Computed values

[MACE-MPA-0 (machine-learned potential)] monoclinic TaSnSe4 (P2/m, No. 10) (remark: doubtful: it includes the strain energy of another functional's geometry): formation energy = -0.5 eV per atom
[PBE+D3(BJ)] alpha-SnO: volume = 17 Å³ per atom; vs experiment: volume 18.13 Å³/atom (296 K, diffraction)
[DFT (PBEsol)] trigonal Cd3HgTe4 (P3m1, No. 156), Bi incorporated on the Hg sublattice (Bi_Hg) (site 1 of 2), with 25% bismuth: calculated gap between filled and empty levels = 0.000 eV
[DFT (PBE)] AlPO4 (P21), (001) surface, 13.5 Å film: mean distance to the nearest neighbour = 1.584 Å, distance between the film's outermost nuclei = 10.10 Å, shortest distance between two atoms = 1.506 Å
[DFT (PBE)] pyrite-type PtBi2 (Pa-3), Ag substituting for Pt, 25% Ag: density of states within about 0.4 eV of the Fermi level = 0.471 states/eV per atom
[DFT (PBE)] (010)-oriented monoclinic TlAlPAs surface (Pm, No. 6), film thickness 6.2 Å: mean distance to the nearest neighbour = 2.459 Å, distance between the film's outermost nuclei = 4.691 Å, shortest distance between two atoms = 2.336 Å
[DFT (PBEsol)] (10-10)-oriented trigonal Al5GaN6 surface (P31m, No. 157), film thickness 4.7 Å: mean distance to the nearest neighbour = 1.831 Å, distance between the film's outermost nuclei = 3.234 Å, shortest distance between two atoms = 1.795 Å
[DFT (PBEsol)] Au2Ag, slab cut parallel to the (0001) plane, ~14 Å slab cut parallel to the {111} planes of the cubic parent structure: calculated band gap = 0.0 eV
[r2SCAN meta-GGA] α-CuAlCl4, neutral vacancy on the Cu sublattice (V_Cu), 24-atom supercell: calculated widest gap near the Fermi level = 3.987 eV, calculated gap between filled and empty levels = 0.000 eV; vs experiment: undoped CuAlCl4 (P-42c): optical gap 4.39 eV (powder, diffuse reflectance)
[DFT (PBE)] (11-20)-oriented trigonal HfWC surface (P3m1, No. 156), film thickness 4.6 Å: work function = 3.5 eV
[revPBE+D3(BJ)] tetragonal Sn3PbO4 (I4mm, No. 107) (remark: doubtful: it includes the strain energy of another functional's geometry): energy of mixing from PbO and SnO in the P4/nmm structure = -10.14 meV/atom
[DFT (PBE)] (010)-oriented monoclinic Cd4SSe3 surface (Cm, No. 8), film thickness 8.7 Å: surface energy = 0.2 J/m²
[DFT (PBE)] (110)-oriented tetragonal SnTiO4 surface (I4_1md, No. 109), film thickness 4.7 Å: electron affinity = 5.5 eV
[PBE+D3] trigonal Zn3S2Se (P3m1, No. 156): volume = 21 Å³ per atom
[DFT (PBEsol)] GeBiSbTe4, neutral vacancy on the Ge sublattice (V_Ge) in a sheet, 28-atom supercell (remark: doubtful): work function = 5.2 eV
[DFT-LDA] trigonal In2SeS (P-3m1, No. 164), neutral vacancy on the S sublattice (V_S), -1.5% biaxial (0001) strain, 32-atom supercell, elemental reference states (remark: doubtful: it includes the strain energy of another functional's geometry): formation energy = 2.7 eV
[DFT (PBEsol)] monoclinic InAlAs2 (Cm, No. 8): hole mass (harmonic mean over directions) = 0.130 m_e
[WC] Pt3Te2Se4, two-dimensional crystal: electron affinity = 4.2 eV
[HSE06 hybrid DFT] VNi3Te8 (C2/m), sheet, 1 layer: calculated band gap = 0.0 eV
[SevenNet-0 (machine-learned potential)] ScGa3O6 (R3): formation energy = -2.3 eV per atom
[r2SCAN meta-GGA] orthorhombic TaNbN2 (Imm2, No. 44), neutral vacancy on the N sublattice (V_N), supercell size: 32 atoms, reference: pure elements (remark: doubtful: it includes the strain energy of another functional's geometry): formation energy = 5.0 eV
[DFT-LDA] cubic Hf4C3N (Pm-3m, No. 221), neutral vacancy on the N sublattice (V_N), supercell size: 32 atoms, reference: pure elements (remark: doubtful: it includes the strain energy of another functional's geometry): formation energy = 5.0 eV
[DFT (PBEsol)] trigonal Ta2NbV3N6 (P31m, No. 157): calculated band gap = 0.0 eV
[PBEsol+U] TiSiO4 (C2), Ga substituting for Si, 1 in 6: largest spin moment on one atom = 0.155 μB
[PBE+U] MnOF (Pnma), sheet, 1 layer: calculated band gap = 0.4 eV
[PW91] tetragonal W3MoO12 (P4mm, No. 99), neutral vacancy on the W sublattice (V_W) (site 2 of 3), 32-atom supercell (remark: doubtful: the moment doesn't fit the electron count, so bands are partly filled on this k-mesh): net spin moment of the cell = 1.875 μB, largest spin moment on one atom = 0.286 μB
[DFT (PBE)] tetragonal WSi2 (I4/mmm), (001) surface, 7.9 Å film: density of states within about 0.2 eV of the Fermi level = 0.600 states/eV per atom
[r2SCAN meta-GGA] tetragonal Ac2O2BrCl (P4mm, No. 99), Se incorporated on the Cl sublattice (Se_Cl), sublattice concentration 1/4: net spin moment of the cell = 1 μB, largest spin moment on one atom = 0.637 μB
[MACE-MPA-0+D3(BJ) (machine-learned potential)] monoclinic GeSiO4 (Pc, No. 7): formation energy = -2.4 eV per atom
[DFT-LDA] Ge15Si (Pm), neutral Ge vacancy (site 15 of 15), 32-atom cell, Si-rich (remark: doubtful: it includes the strain energy of another functional's geometry): formation energy = 2.3 eV
[r2SCAN meta-GGA] hexagonal TaNbCo6 (P-6m2, No. 187), neutral H interstitial (H_i), supercell size: 24 atoms, reference: pure elements: formation energy = -0.1 eV
[r2SCAN meta-GGA] Cd2SSe (P4/mmm), (110) surface, 5.5 Å film: surface energy = 0.3 J/m²